Computed values

monoclinic LiAs3O8 in P21/c / HSEsol / calculated least direct gap 3.26 eV / calculated band gap with spin-orbit coupling 3.26 eV / density 5.62 g/cm³ / energy above competing phases 39 meV/atom
orthorhombic barium orthogermanate in Pna21 / hybrid DFT (HSE06) / calculated least direct gap 5.74 eV / calculated band gap with spin-orbit coupling 5.73 eV / density 5.68 g/cm³ / energy above competing phases -55 meV/atom [expt.: Ba2GeO4 (orthorhombic, Pnma): density 5.71 g/cm³]
orthorhombic rubidium cadmium chloride in Pnma / hybrid DFT (HSE06) / calculated least direct gap 3.64 eV / calculated band gap with spin-orbit coupling 3.63 eV
rhombohedral Lu4Ba3O9 in R32 / hybrid DFT (HSE06) / calculated least direct gap 4.70 eV [expt.: Lu4Ba3O9 (R3): band gap 5.64 eV (powder, diffuse reflectance)]
orthorhombic disodium oxide in Pnma / hybrid DFT (HSE06) / calculated least direct gap 3.49 eV
hexagonal NdCsS2 in P63/mmc / DFT (r2SCAN) (remark: 4f levels left out) / calculated least direct gap 2.95 eV
orthorhombic Hf3O3N2 in Cmcm / r2SCANh / calculated least direct gap 4.64 eV / calculated band gap with spin-orbit coupling 4.49 eV / density 9.13 g/cm³ / energy above competing phases 26 meV/atom
monoclinic ZnCdP4 in P21/c / hybrid DFT (HSE06) / calculated least direct gap 1.52 eV / calculated band gap with spin-orbit coupling 1.52 eV